Computed values

We ran r²SCAN+SOC on Hf3RuZn2(110) in P4/mmm (4.6 Å thin film) (remark: doubtful: it includes the strain energy of another functional's geometry) and found that its γ_surf is 2.0 J m⁻². When undoped BaZrO3 (cubic perovskite, Pm-3m) is measured, the band gap is 4.8 eV (powder, UV-visible spectroscopy). When Ba-site Na (Na_Ba) in cubic barium zirconate in Pm-3m (1-in-8 replacement) is calculated with MGGAC, the theoretical maximum gap around the Fermi energy is 4.043 eV and the theoretical E_LUMO − E_HOMO is 0.000 eV. We ran PBEsol on B6LaY2 in R-3m and found that its theoretical bandgap is 0.0 eV. When Cu-site Zn (Zn_Cu) (site 2 of 2) in Cu6InSn in P-6m2 (1-in-18 replacement) is calculated with r2SCAN, the cell length a is 5.479 Å, the c-axis length is 4.289 Å, the average bond length at the dopant site (12 nearest neighbors) is 2.720 Å and the relative change in volume per atom is 1.028 %. When FeNb8(001) in Fmmm (6.8 Å thin film) is calculated with MACE-MPA-0 (machine-learned potential), the γ_surf is 2.2 J m⁻². We ran r2SCAN on the (10-11) surface of ZrFe6Ge6 in P6/mmm (7.6 Å film) (remark: not the ground state; doubtful) and found that its γ_surf is 1.4 J m⁻². When Cr substituting for As in Cu3AsS4 in I-42m (1 in 4) is calculated with WC, the DOS within ~0.4 eV of EF is 0.301 states/eV per atom, the spin polarization near the Fermi level is 18.04 %, the total magnetization of the cell is 1.094 Bohr magnetons and the largest local spin magnetic moment μ_spin is 1.569 Bohr magnetons. When AuCu(101) in I41/amd (10.3 Å thin film) is calculated with LDA, the DOS within ~0.2 eV of EF is 0.310 states/eV per atom. We ran HSE03 on a neutral W antisite on the Ta site (W_Ta) (next to 4 Mo, 4 Ta and 6 W) in ordered TaW1.5Mo1.5 in Pmm2 (32 atoms per supercell) and found that its DOS within ~0.4 eV of EF is 0.379 states/eV per atom. We ran HSE06 on P2RuSc6 in P31m and found that its DOS within ~0.4 eV of EF is 0.771 states/eV per atom. When CPZr3(100) in Cmcm (5.2 Å thin film) is calculated with r2SCAN, the E_vac − EF is 3.4 eV. When Mg-site Zn (Zn_Mg) in Ga4MgO7 in C2/c (1-in-4 replacement) is calculated with r²SCAN+D3(BJ)-ATM, the theoretical maximum gap around the Fermi energy is 3.272 eV and the theoretical E_LUMO − E_HOMO is 3.272 eV.